Crystal  Space group  System  Method  Remark  Result  measured
Ta2CSi  Pmmn  at 3 GPa  PBEsol  -  density of electronic states g(E) within roughly 0.2 eV on either side of the Fermi level 0.540 states/eV per atom  -
AuIn2  Fm-3m  +0.5% biaxial strain in the (001) plane  PBEsol+D3(BJ)  -  density of electronic states g(E) within roughly 0.2 eV on either side of the Fermi level 0.335 states/eV per atom; mean carrier speed at the Fermi energy 11.54 10⁵ m/s; strain energy per atom 0.403 meV/atom; mean biaxial stress (tension positive) 0.601 GPa  -
V3BiSb  R-3m, #166  -  MS2  -  density of electronic states g(E) within roughly 0.2 eV on either side of the Fermi level 0.955 states/eV per atom  -
B1 TaC  -  -  r2SCAN  -  density of electronic states g(E) within roughly 0.2 eV on either side of the Fermi level 0.303 states/eV per atom; mean carrier speed at the Fermi energy 9.986 10⁵ m/s  -
Mg2AuAg  Fm-3m  +1.5% biaxial strain in the (111) plane  LDA  -  density of electronic states g(E) within roughly 0.2 eV on either side of the Fermi level 0.264 states/eV per atom; mean carrier speed at the Fermi energy 12.78 10⁵ m/s; mean biaxial stress (tension positive) 2.660 GPa  -
hexagonal Sb2Te  -  -  LDA  doubtful  density of electronic states g(E) within roughly 0.2 eV on either side of the Fermi level 0.080 states/eV per atom  -
Hg2AsCl  R3m  -  PBE  -  density of electronic states g(E) within roughly 0.2 eV on either side of the Fermi level 0.165 states/eV per atom; mean carrier speed at the Fermi energy 2.951 10⁵ m/s  -
TiNb4CN4  C2/m, #12  +3% uniaxial deformation along [100]  PBEsol  -  density of electronic states g(E) within roughly 0.2 eV on either side of the Fermi level 0.429 states/eV per atom; strain energy per atom 9.485 meV/atom; uniaxial normal stress (compression negative) 9.784 GPa  -
Fe2Co3Ni3  P-4m2  -1.6% biaxial strain in the (001) plane  PBEsol  -  density of electronic states g(E) within roughly 0.2 eV on either side of the Fermi level 0.775 states/eV per atom; electron spin polarization in an energy window around E_F -59.56 %; largest on-site spin moment 2.693 μB; strain energy per atom 5.595 meV/atom; mean biaxial stress (tension positive) -4.860 GPa  -
T′-Pr2CuO4  -  +1% biaxial strain in (001), no Poisson relaxation  PBE  -  density of electronic states g(E) within roughly 0.2 eV on either side of the Fermi level 1.758 states/eV per atom; electron spin polarization in an energy window around E_F 95.47 %; largest on-site spin moment 1.719 μB; strain energy per atom 2.945 meV/atom; mean biaxial stress (tension positive) 3.875 GPa  unstrained Pr2CuO4 (I4/mmm): ordered moment 0.4 μB (for Cu, neutron diffraction)
TaSe2  P63/mmc, #194  +1.5% (0001) biaxial strain  LDA  -  density of electronic states g(E) within roughly 0.2 eV on either side of the Fermi level 0.844 states/eV per atom  -
Ba2PbGeO6  P4/mmm, #123  -  r2SCAN  -  density of electronic states g(E) within roughly 0.2 eV on either side of the Fermi level 0.271 states/eV per atom  -
ordered Ga0.25Al0.75S  I-42m, #121  pressurized to 7.5 GPa  AM05  -  density of electronic states g(E) within roughly 0.2 eV on either side of the Fermi level 0.095 states/eV per atom  -
YNbCoAu  Amm2, #38  pressurized to 6 GPa  PBEsol  -  density of electronic states g(E) within roughly 0.2 eV on either side of the Fermi level 0.527 states/eV per atom; mean carrier speed at the Fermi energy 3.335 10⁵ m/s  -
SbTe4  P4/mcc, #124  -  LDA  doubtful  density of electronic states g(E) within roughly 0.2 eV on either side of the Fermi level 0.364 states/eV per atom  -
Hf2VS6  C2/m, #12  +2.4% (010) biaxial strain  PBE+D3(BJ)  -  density of electronic states g(E) within roughly 0.2 eV on either side of the Fermi level 0.455 states/eV per atom; electron spin polarization in an energy window around E_F 95.18 %; largest on-site spin moment 1.013 μB; strain energy per atom 6.281 meV/atom; mean biaxial stress (tension positive) 2.145 GPa  -